CeS (cerium monosulfide) [Fm3̄m]; r2SCAN; maximum local magnetic moment 1.03 μB; saturation magnetic polarisation J_s 0.00 T; absolute value of the spin polarization at E_F 0.00 %; energy gain of the FM state over the most stable alternative spin configuration -13 meV per magnetic atom [experiment: ordered moment = 0.57 μB (for Ce)]
Lu₃CuGeSe₇ [P6₃]; r²SCAN+rVV10; mean atomic volume 22.3 Å³/atom
SrMg₃SnN₄ [Cm]; Boltzmann equation in r²SCAN; off-diagonal share of the lattice thermal conductivity at room temperature from r2SCAN Boltzmann transport 3.44 %; lattice thermal conductivity anisotropy ratio κ_max/κ_min at room temperature (BTE, r2SCAN) 2.45; κ_lat along the lowest-conductivity axis (T = 300 K, BTE, r²SCAN) 3.66 W m⁻¹ K⁻¹; ⟨Γ/ω⟩ (phonon BTE, r2SCAN, 300 K) 1.43 %; avg. lattice thermal conductivity (LTC) at room temperature with the r2SCAN meta-GGA 5.69 W m⁻¹ K⁻¹
ZnInAsSe [R3m]; DD-r²SCANH with spin-orbit coupling; calculated band gap 1.06 eV
Al5As3S3 [Pmm2]; r2SCAN; heat of formation -0.88 eV/atom
Mn₂Pd₅Cu [Cmmm], (001)-oriented surface; r2SCAN; E_surf 1.70 J/m2
MgHf₂ [I4/mmm]; r2SCAN; mean atomic volume 22.7 Å³/atom
HfSiTe (hafnium silicon telluride) [P4/nmm]; the bands' velocities (r²SCAN, with PBEsol's spin-orbit correction); plasma energy ħω_p calculated with r2SCAN, including any SOC shift 3.47 eV
CdZn4Se5 [I-4]; an optimally tuned hybrid with spin-orbit coupling; calculated band gap 2.64 eV [experiment: Cd0.2Zn0.8Se (alloy, zincblende, F-43m): band gap = 2.37 eV (film, 300 K, spectroscopic ellipsometry)]
Sc₆ZrS₈ [Fm3̄m]; r2SCAN; bulk modulus B_0 95 GPa
Cu₃TaTe₂Se₂ [Cmm2]; a calculation of effective masses (r²SCAN on HSE06's structure, without spin-orbit coupling); magnitude of the exchange splitting of the valence band edge 0.00 eV
Tl₂Ag₂GeTe₄ [Fmm2]; HSE06; calculated direct band gap 0.92 eV
CuHg₂AlS₄ [I4̄]; r²SCAN+rVV10; crystal density 5.98 g/cm3; energy relative to competing phases 18 meV atom⁻¹; atomisation energy per atom 3.30 eV/atom
gamma-diindium triselenide; r²SCAN with independent particles and HSE06's gap; polarization anisotropy of the absorption onset 0.11 eV; IPA optical dielectric constant 6.82; theoretical maximum solar cell efficiency for a film 500 nm thick 19.8 %; α at λ = 589 nm 1.03 per μm [experiment: In2Se3 (phase not stated): electronic permittivity = 9.53]
Al2WO6 [P42/mnm]; HSE06; calculated direct band gap 3.14 eV; calculated band gap with SOC 3.13 eV; crystal density 6.43 g/cm3; energy relative to competing phases 42 meV atom⁻¹
Sc₃PdCu₈ [R3̄m]; r2SCAN; net magnetization 0.00 μB/atom
Ti4Al5 [I4/mmm]; r2SCAN; mean atomic volume 16.0 Å³/atom
La₅SiTe₄ [I4/m]; the bands' velocities (r²SCAN, with PBEsol's spin-orbit correction); plasma energy ħω_p calculated with r2SCAN, including any SOC shift 3.76 eV
HfCuSiAs [P4/nmm], (112)-oriented surface; r2SCAN; vacuum work function 4.45 eV
Zr3TaN2 [R-3m]; r2SCAN; bulk modulus B_0 195 GPa
AcIn₅ [P6/mmm]; r2SCAN; crystal density 7.97 g/cm3; energy relative to competing phases 24 meV atom⁻¹; atomisation energy per atom 2.96 eV/atom; DOS at the Fermi level 0.34 per eV per atom
NbVO5 [Cc]; r²SCAN, of the electrons alone, at long wavelengths; double refraction 0.185; refractive index n 2.182
orthorhombic yttrium chromite, gap: HSE06, wavelength: 193, period: 100, width: 30, height: 150; an index that was given by hand (remark: with an index that was given by hand); polarization extinction ratio (PER) of the wire grid at 193 nm 19.2 dB; wire grid polarizer transmission (193 nm) 26 %; refractive index n of the film at 193 nm 2.69; k (film, λ = 193 nm) 0.56
Ca(BrO₃)₂·H₂O [P2₁/c], (110)-oriented surface; r2SCAN; E_surf 0.33 J/m2
Ba₄Cu₃Mn₂O₄S₄ [Ibam], (001)-oriented surface; r2SCAN; vacuum work function 4.89 eV
Y₂MgPd₂ [P4/mbm]; linear response in r²SCAN; electron-phonon mass enhancement parameter λ at the r2SCAN level, after any spin-orbit coupling correction 0.47
BaTa₂O₆ (barium metatantalate) [Pbam]; DD-r²SCANH with spin-orbit coupling; calculated band gap 5.29 eV [experiment: BaTa2O6 (orthorhombic): band gap = 4.1 eV]
Ti2GaC MAX phase [P63/mmc]; r2SCAN; current spin polarization (I_maj − I_min)/(I_maj + I_min) 0.00 %; ω_p,min over all directions 1.96 eV; maximum plasma frequency over all directions 4.54 eV; resistivity–MFP product 16.8 10⁻¹⁶ Ω m²; resistivity–mean free path product along the most favorable axis 12.6 10⁻¹⁶ Ω m²; (ρλ)_max (worst axis) 52.1 10⁻¹⁶ Ω m²
AgCd₂AlO₄ [I4̄2m]; B3LYP; heat of formation -1.67 eV/atom
Sc₂HfSe₄ [Cmmm]; r²SCAN, for the best-conducting or the mean polarisation (remark: above a zero of ε1 at 1.69 eV that is too damped to count); lowest plasmon excitation energy (polarization-averaged or polarized along the best-conducting direction) 10.96 eV
Au₃SnAs₇ [P2₁/m]; r2SCAN; crystal density 8.14 g/cm3; energy relative to competing phases 1 meV atom⁻¹; atomisation energy per atom 3.08 eV/atom; DOS at the Fermi level 0.10 per eV per atom
Mg₂Ir₆B [Fm3̄m], (111)-oriented surface; r2SCAN; E_surf 2.12 J/m2